First-principles data

With DD-r2SCANH with spin-orbit coupling, we obtain for monoclinic BiCl3 (P2_1/m, #11) an excess of the least direct gap over the band gap by DD-r2SCANH of 0.20 eV.
With PBE, we obtain for orthorhombic NbPdSi (Pnma, #62) a magnetic moment of 0.00 μB per atom.
With r2SCAN, we obtain for monoclinic KGdSiS4 (P2_1, #4) a density of 3.33 g/cm³, an energy above competing phases of -45 meV/atom and a cohesive energy of 4.69 eV/atom.
Calculations on orthorhombic K3NbTe2S2 (Fmm2, #42) with HSE06 yield a theoretical least direct gap of 2.04 eV.
With r2SCAN, we obtain for orthorhombic YPdGe2 (Cmcm, #63) a bulk modulus of 105 GPa.
Experimentally, HgPt2Se3 (C2/m) has a volume of 23.82 Å³/atom (diffraction). With r2SCAN, we obtain for trigonal HgPt2Se3 (P-3m1, #164) a volume of 21.5 Å³ per atom.
In the lab, NaFe3(SO4)2(OH)6 (R-3m) shows a density of 3.18 g/cm³ (natrojarosite). With r2SCAN, we obtain for rhombohedral NaFe3(SO4)2(OH)6 (R-3m, #166) a density of 3.16 g/cm³, an energy above competing phases of -9 meV/atom and a cohesive energy of 4.34 eV/atom.
Calculations on B3AsO6 (C2) with PBE yield a formation energy of -2.09 eV per atom.
With r2SCAN, we obtain for orthorhombic LiCuAsO4 (Imma, #74) a largest atomic moment of 0.69 μB, a magnetisation of 0.00 T and a lead of parallel spins over the best other order of -10 meV per magnetic atom.
With r2SCAN, we obtain for monoclinic CaCoGe2 (P2_1/m, #11) a theoretical band gap of 0.00 eV.
With r2SCAN, we obtain for monoclinic Cs2Mg3Sn3O10 (C2/m, #12) a bulk modulus of 63 GPa.
Experiment gives KCu3Te2 (C2/m) a volume of 23.66 Å³/atom (diffraction). With r2SCAN, we obtain for KCu3Te2 (C2/m) a volume of 23.4 Å³ per atom.
With r2SCAN, we obtain for orthorhombic CsNb2O4 (Pmc2_1, #26) a volume of 16.2 Å³ per atom.
Calculations on monoclinic ordered ZrI1.25Br0.75 (Cm, #8) with HSEsol yield a formation energy of -1.24 eV per atom.
Calculations on trigonal HfO2 (P-3m1, #164) with r2SCAN+rVV10 yield a magnetic moment of 0.00 μB per atom.
Calculations on cubic Sr2AlRuO6 (Fm-3m, #225) with r2SCAN yield a density of 5.81 g/cm³ and an energy above competing phases of -40 meV/atom.
With r2SCAN+rVV10, we obtain for orthorhombic LiPbCl3 (Pnma, #62) a theoretical band gap of 4.13 eV.
With HSE06, we obtain for orthorhombic ordered Cs0.5Na0.5H (Cmcm, #63) a theoretical least direct gap of 4.43 eV.
Calculations on monoclinic ordered K1.5Li0.5PbO3 (C2/m, #12) with r2SCAN+rVV10 yield a magnetic moment of 0.00 μB per atom.
With HSE06, we obtain for tetragonal BeCN2 (I-42d, #122) a theoretical least direct gap of 5.85 eV.
Calculations on tetragonal ordered Zr2.5Ti1.5MoCu (P4mm, #99) with r2SCAN (remark: the magnetic order is undecided) yield a largest atomic moment of 0.30 μB, a magnetisation of 0.05 T, a size of the spin polarisation at Fermi level of 1 % and a lead of parallel spins over the best other order of 0.3 meV per magnetic atom.
With r2SCAN+U, we obtain for Ag3Ti2F14 (P-1) a magnetic moment of 0.05 μB per atom.
With r2SCAN+U, we obtain for orthorhombic Na3CoO4 (Pmn2_1, #31) a density of 2.75 g/cm³.
With HSE06, we obtain for triclinic LiHC2O4·H2O (P1, #1) a theoretical least direct gap of 5.22 eV.
With r2SCAN, we obtain for CaEuBe2O4 (I-4) a largest atomic moment of 6.67 μB, a magnetisation of 0.96 T and a lead of parallel spins over the best other order of 3 meV per magnetic atom.
With r2SCAN+rVV10, we obtain for BaBiCuS3 (Cmcm) a theoretical band gap of 1.81 eV.
Calculations on triclinic TlMnO2 (P-1, #2) with r2SCAN+U+rVV10 yield a formation energy of -1.52 eV per atom.
Calculations on Hf2IBr3 (Pmn21) with r2SCAN+rVV10 yield a density of 7.41 g/cm³, an energy above competing phases of 61 meV/atom and a cohesive energy of 4.40 eV/atom.
With HSE06, we obtain for orthorhombic Na2NiP2 (Cmcm, #63) a theoretical least direct gap of 1.27 eV.
With r2SCAN, we obtain for cubic KSrGdWO6 (F-43m, #216) a magnetic moment of 0.70 μB per atom.
Measurements on Na2Ca2(CO3)3 (Amm2) find an optical gap of 6.05 eV (powder, UV cutoff edge in diffuse reflectance) and a density of 2.61 g/cm³ (shortite, X-ray). With HSE06, we obtain for Na2Ca2(CO3)3 (Amm2) a theoretical least direct gap of 6.57 eV, a density of 2.60 g/cm³ and an energy above competing phases of -8 meV/atom.
Calculations on LiScNiAl3 (Cmcm) with PBE yield a density of 3.19 g/cm³, an energy above competing phases of 81 meV/atom, a cohesive energy of 3.89 eV/atom and a states at Fermi level of 0.41 per eV per atom.